Simulation summary

[r2SCAN+U+rVV10 shifted to the HSE06 gap] Cs2WCl2F4 (space group C2/m, no. 12): RI (long-wavelength limit) = 1.69, optical dielectric constant = 2.86, real refractive index (589 nm) = 1.72, Δn (long-wavelength limit) = 0.115, birefringence value (Δn) at λ = 589 nm = 0.126, E_onset (direct absorption, α = 1/μm) = 3.92 eV
[r²SCAN] NbW5Mo6 (space group Immm, no. 71): principal EFG component Vzz at the Nb site = 0.64 ×10²¹ V/m², asymmetry parameter of the electric field gradient at Nb = 0.12, absolute value of eQV_zz/h at the niobium nucleus = 4.94 MHz, position of the highest-frequency peak in the niobium NQR spectrum = 0.822 MHz
[r2SCAN+rVV10] C16H14F2O3S (space group P1, no. 1): density of states effective mass for electrons = 3.5 m₀, NC (300 K) = 1.7e+20 per cm³, energy separation between the two lowest conduction bands = 0.17 eV, hole DOS effective mass = 12 m₀, NV (300 K) = 9.8e+20 per cm³, energy separation ΔE to the next valence band = 0.30 eV
[r2SCAN+rVV10] FeVTe4 (space group Pmn2_1, no. 31): avg. Bader charge (Fe) = 0.44 e, avg. Bader charge (V) = 1.12 e, avg. Bader charge (Te) = -0.39 e
[r2SCAN+rVV10] Y6Ge3TeS2 (space group C2/m): avg. Bader charge (Y) = 1.75 e, avg. Bader charge (Ge) = -2.03 e, avg. Bader charge (Te) = -1.39 e, avg. Bader charge (S) = -1.53 e
[r²SCAN] Sr2MgTaO6 (space group Fm-3m, no. 225): site-averaged O spin moment (incl. induced contributions) = 0.17 μB
[r²SCAN] Sr3Ir2Ga9 (space group Immm, no. 71): ρλ along the worst axis = 49.0 ×10⁻¹⁶ Ω m²
[r²SCAN] Sr2Ni4Ga3Sn (space group P-4m2): R(450 nm) = 48 %, R(550 nm) = 60 %, R(633 nm) = 64 %, R(650 nm) = 65 %
[r²SCAN] LaAg5Al2 (space group Immm, no. 71): number of 3p electrons per aluminum atom in filled states = 2.5, EF-referenced center of mass of the occupied Al 3p partial DOS = -2.66 eV
[r²SCAN] SrLaPt2As2 (space group P-3m1, no. 164): number of 5d electrons per lanthanum atom in filled states = 1.9, EF-referenced center of mass of the occupied La 5d partial DOS = -2.91 eV, number of 4f electrons per lanthanum atom in filled states = 0.2, EF-referenced center of mass of the occupied La 4f partial DOS = -1.85 eV, number of 5d electrons per platinum atom in filled states = 9.1, EF-referenced center of mass of the occupied Pt 5d partial DOS = -3.13 eV
[r²SCAN] Rh8Al (space group I4/mmm, no. 139): saturation magnetic polarisation Js = 0.18 T, DOS spin polarization at EF = -13 %
[r²SCAN] Zr2SbS (space group R3m, no. 160): unscreened plasma energy of the conduction electrons = 4.56 eV, lowest plasmon energy = 18.97 eV, absorptance averaged over the solar spectrum in the opaque limit = 45 %, VLT (10 nm film) = 20 %, hyperbolic bandwidth = 0.00 eV, average interband ε₂ between 800 and 2500 nm = 23
[r2SCAN+rVV10] C11H9N5OS (space group P-1, no. 2): electron effective mass = 9.20 m₀
[r2SCAN+U] Cs2Mg3NpF12 (space group R-3m, no. 166): average volume per atom = 16.4 Å³/atom
[r2SCAN shifted to the HSE06 gap] ZnTiTeO6 (space group P-31c, no. 163): index of refraction at 589 nm for light polarized perpendicular to the c-axis = 2.21, refractive index nc at 589 nm = 2.04
[r²SCAN] Li2MnGeSe4 (space group Pc): absolute value of eQV_zz/h at the germanium nucleus = 2.83 MHz, position of the highest-frequency peak in the germanium NQR spectrum = 0.470 MHz
[r2SCAN+rVV10] Cs3Nb2I9 (space group P6_3/mmc, no. 194): in-plane (ab) electron effective mass = 28 m₀, electron effective mass along c = 15 m₀
[r²SCAN] quasi-skutterudite Sr3Rh4Sn13 (space group Pm-3n, no. 223): volume-normalized absorption cross section of a small nanosphere in water (400–700 nm) = 13 μm²/μm³, volume-normalized absorption cross section of a small nanosphere in water (700–1350 nm) = 4.5 μm²/μm³
[r²SCAN] YbCuAl2 (space group R-3m, no. 166): R(450 nm) = 54 %, R(550 nm) = 55 %, R(633 nm) = 64 %, R(650 nm) = 65 %
[r²SCAN] NaCdZn2F7 (space group Imma): me* along b = 0.49 m₀, effective electron mass in the a direction = 0.51 m₀, electron effective mass along c = 0.53 m₀
[HSE06] CuAsO4 (space group I-4, no. 82): calculated direct band gap = 2.60 eV, calculated band gap including spin-orbit coupling = 2.37 eV
[r²SCAN] UNiRuPt (space group Pmmm): local magnetic moment on U = 0.72 μB, local magnetic moment on Ni = -0.21 μB, local magnetic moment on Ru = -0.27 μB, local magnetic moment on Pt = -0.05 μB
[r²SCAN] Ca2Ir4Ga3Al (space group P-4m2, no. 115): Fermi-level density of states = 0.33 per eV per atom
[GW (G0W0@r2SCAN)] orthorhombic CrVO4 (space group Cmcm): calculated energy band gap = 3.20 eV [lab value: band gap 2.62 eV (orthorhombic CrVO4-type (phase III), powder, 300 K, optical absorption)]
[r²SCAN] Sr2AgGa3Al4 (space group P-4m2): Bader volume averaged over Sr sites = 19.2 Å^3, Bader volume averaged over Ag sites = 27.0 Å^3, Bader volume averaged over Ga sites = 29.3 Å^3, Bader volume averaged over Al sites = 14.7 Å^3
[r²SCAN] LaMgSi (space group P4/nmm, no. 129): L* = 77, CIE a* = 2, b* (CIELAB color) = -2, chroma C* = 3
[r²SCAN] La2Ir4ZnSi3 (space group P-4m2, no. 115): number of 3d electrons per zinc atom in filled states = 9.9, EF-referenced center of mass of the occupied Zn 3d partial DOS = -7.52 eV, number of 3p electrons per silicon atom in filled states = 2.8, EF-referenced center of mass of the occupied Si 3p partial DOS = -4.11 eV
[r²SCAN] Ti6NS2 (space group C2/m): L* = 79, CIE a* = 0.00, b* (CIELAB color) = 2, chroma C* = 2
[r2SCAN+rVV10] C6H5Cu2N5 (space group P2_1/c, no. 14): E_above_hull = 219 meV atom⁻¹, atomization energy per atom = 4.95 eV per atom, D_calc = 2.32 g/cm3
[r²SCAN] Ru3CuAl4 (space group Pmmm, no. 47): real part ε1 of the complex permittivity for 633 nm light = 3.9, imaginary relative permittivity (2nk) at 633 nm = 17
[r2SCAN+U shifted to the HSE06 gap] CoAlF6 (space group P-1, no. 2): E_onset (direct absorption, α = 1/μm) = 4.00 eV, calculated onset energy in excess of the band gap Eg = 0.04 eV, E_onset (direct absorption, α = 10/μm) = 4.64 eV, 589 nm absorption coefficient due to k-conserving transitions = 0.00 per μm, limiting efficiency of a 0.5-micrometre-thick solar cell based on the direct absorption spectrum = 0.0 %
[r²SCAN] ScPtGa (space group P-62m): C11 = 219 GPa, C12 = 106 GPa, C13 = 116 GPa, C33 = 144 GPa, C44 = 59.3 GPa